At the SCAN level, the (11-20) surface of GaAlP2 (P3m1) (11.5 Å film) shows an electron affinity of 4.0 eV.
At the DFT (PBEsol) level, Ba2MgInSiGe (Cm) shows a density of 4.758 g cm⁻³, an average nearest-neighbor distance of 2.944 Å, a lattice parameter a of 9.160 Å, a b-axis length of 9.885 Å, a lattice constant c of 9.159 Å and a conventional-cell β of 120.0 °.
According to r2SCAN meta-GGA, Au4NI (I-4m2) has a ΔH<sub>f</sub> of 0.6 eV atom⁻¹.
According to PBEsol0, trigonal ordered Si<sub>0.75</sub>Ge<sub>0.25</sub>O<sub>2</sub> (P3m1, No. 156) (remark: doubtful: it includes the strain energy of another functional's geometry) has a SiO<sub>2</sub>–GeO<sub>2</sub> mixing energy (P63/mmc endmembers as reference) of 9.669 meV per atom.
According to DFT (PBE), Si-site Ga in monoclinic ordered Ge<sub>0.5</sub>Si<sub>0.5</sub>O<sub>2</sub> (P2<sub>1</sub>/c, No. 14) (site fraction 1/6) has a theoretical maximum gap around the Fermi energy of 2.517 eV and a theoretical E<sub>LUMO</sub> − E<sub>HOMO</sub> of 0.000 eV.
At the DFT (PBEsol) level, a (010) slab of monoclinic AuAlS<sub>3</sub> (Cc, No. 9) (22.5 Å slab) shows a theoretical direct band gap of 0.290 eV.
In the lab, CaBi2 (Cmcm) shows a volume of 30.82 Å³/atom (diffraction). According to r2SCAN meta-GGA, orthorhombic CaBi<sub>2</sub> (Cmcm, No. 63) has an atomic volume of 31 A^3/atom.
Experimentally, Cu (Fm-3m) has a volume of 11.60 Å³/atom (diffraction). According to revPBE, Cu has an atomic volume of 12 A^3/atom.
According to HSE06@PBE, orthorhombic Hf<sub>2</sub>SnGeO<sub>8</sub> (Immm, No. 71) has a theoretical bandgap energy of 3.8 eV.
At the MACE-MPA-0 (machine-learned potential) level, a neutral missing Se atom in 1T-TiSe<sub>2</sub> (P-3m1, No. 164) ((0001) biaxial strain ε = -3.6%, 27-atom cell, Ti-rich limit) (remark: doubtful: it includes the strain energy of another functional's geometry) shows a formation enthalpy of 0.0 eV.
At the DFT (PBE) level, a neutral Se-on-Te antisite defect (next to 2 Bi and 4 Sb) in a sheet of BiSbSe<sub>2</sub>Te (cell size N<sub>atoms</sub> = 20) shows a theoretical maximum gap around the Fermi energy of 0.679 eV and a theoretical E<sub>LUMO</sub> − E<sub>HOMO</sub> of 0.679 eV.
At the PW91 level, the (100) surface of δ′-Ti2N (I41/amd) (10.3 Å film) (remark: doubtful: it includes the strain energy of another functional's geometry) shows a surface energy σ of 2.0 J/m².